DFT results

DFT (LDA) predicts that ordered CsGeCl1.5Br1.5 [Cm, no. 8] has a theoretical VBM–CBM gap of 0.28 eV.
DFT-PBE gives RuCoCuAl [F-43m] a mean atomic volume of 12.6 A^3/atom.
DFT-PBE predicts that iron monosilicide [P63/mmc, no. 194] has a theoretical VBM–CBM gap of 0.00 eV. When FeSi (cubic, P213) is measured, the band gap is 0.06 eV (single crystal, electrical resistivity).
DFT-PBEsol gives Ge2SiN4 [Imma] a me* of 0.39 m_e.